First-principles data

At the v2-sregTM level, CoNi4Fe3 [I4/mmm] (on the lattice of CoPt4Fe3) shows a maximum spin magnetic moment on a single atom of 3.084 μB. At the mBEEF level, CrCoGe [P63/mmc] (remark: doubtful) shows a formation energy from the elements of -0.15 eV/atom. At the AM05 level, Cs4RbAuO2S [P4/mmm] shows an elastic stiffness c33 of 57.99 GPa, an elastic stiffness c44 of 5.89 GPa, an isotropic Poisson ratio (VRH) of 0.322, a longitudinal sound velocity vl (polycrystalline) of 2.775 km/s, a polycrystalline shear wave velocity of 1.423 km/s and a Debye temperature from elastic constants of 145.0 K. At the hybrid DFT (HSE06) level, Pb8S5SeTe2 [P2/m] shows an average volume per atom of 28.8 A^3/atom. According to DFT (r2SCAN), HfIr5Al4 [P4/mmm] has a lattice parameter a of 2.974 Å, a lattice parameter c of 16.00 Å, a density of 14.63 g/cm^3 and an average nearest-neighbor distance ⟨dNN⟩ of 2.608 Å. According to DFT (r2SCAN), FePt3Cd2 [P4/mmm] has a magnetic moment of 0.64 μB per atom. At the DFT (r2SCAN) level, MgCdMo2O8 [P2] (remark: doubtful) shows an orientationally averaged effective hole mass (harmonic average) of 3.201 m0. At the DFT (r2SCAN) level, Ti6Zn2C [Fm-3m] shows a density of 5.235 g/cm^3, an average nearest-neighbor distance ⟨dNN⟩ of 2.251 Å, a lattice parameter a of 8.171 Å and an average nearest-neighbor distance at the 12-coordinate Zn site of 2.889 Å. According to SCAN, CuInTe2 [I-42d] has an average volume per atom of 29.7 A^3/atom. When it is measured, the volume is 29.33 Å³/atom (diffraction). According to SCAN, chalcopyrite magnesium silicon arsenide (+1.5% shear, axes [100] and [001]) has a calculated Eg^dir of 1.475 eV. When unstrained MgSiAs2 (I-42d) is measured, the band gap is 1.83 eV. According to PET-MAD-S 1.6 (machine-learned potential), Hg3ZnSe4 [Amm2] (ε_biax = +0.5% in the (100) plane) has an average volume per atom of 28.0 A^3/atom. At the DFT-PBEsol level, NaBaSnNbO6 [F-43m] shows an isotropic Poisson ratio (VRH) of 0.261, a longitudinal sound velocity vl (polycrystalline) of 7.103 km/s, a polycrystalline shear wave velocity of 4.040 km/s and a Debye temperature from elastic constants of 566.3 K. According to MACE-MPA-0 (machine-learned potential), Mn3Bi [Cmcm] has an average volume per atom of 16.8 A^3/atom. At the AK13 level, Y2ScBiS6 [C2/m] shows a conduction-band effective mass of 0.55 m0. At the hybrid DFT (HSE06) level, Ir3CuAl6 [P3m1] shows a calculated bandgap of 0.00 eV. According to DFT-PBEsol, an isolated sheet of Nb2S3Te (uniaxial ε = -0.8% along the shortest lattice translation) has a D(E) averaged from about 0.2 eV below to about 0.2 eV above EF of 0.765 states/eV per atom, a ΔE vs. the undeformed cell of 0.527 meV per atom and a σ2D (uniaxial, tensile positive) of -0.589 N/m. According to MACE-MPA-0+D3(BJ) (machine-learned potential), Mg2Hg2STe3 [P3m1] has a G_VRH of 12.99 GPa, a Young's modulus (Voigt–Reuss–Hill average) of 35.25 GPa, an elastic stiffness c11 of 61.06 GPa, an elastic stiffness c12 of 36.69 GPa, an elastic stiffness c13 of 27.27 GPa and an elastic stiffness c33 of 64.56 GPa. At the MACE-MPA-0+D3(BJ) (machine-learned potential) level, CuH4WNTe4 [I-4] shows a wavenumber of the lowest-lying optical phonon at the Brillouin zone centre (negative if imaginary) of 36.27 1/cm. At the DFT-PBEsol level, Cd5Hg3Se6Te2 [R3m] (-1.5% uniaxial strain along [1-100]) shows an average volume per atom of 29.7 A^3/atom. According to SevenNet-l3i5 (machine-learned potential), In2CN2O2 [P-3m1] has a bulk modulus B0 of 108 GPa. According to DFT-PBEsol, NdIrP [I4_1md] has a magnetic moment of 1.06 μB per atom. According to DFT-PBEsol, Na4Y2ScInTe8 [C2/m] has an average volume per atom of 29.8 A^3/atom. At the DFT-PBEsol level, CsRbPdC2 [P3m1] shows an elastic stiffness c33 of 231.2 GPa, an elastic stiffness c44 of 4.52 GPa and an isotropic Poisson ratio (VRH) of 0.325. According to hybrid DFT (HSE06), BiVF6 [R-3] has a maximum spin magnetic moment on a single atom of 1.869 μB.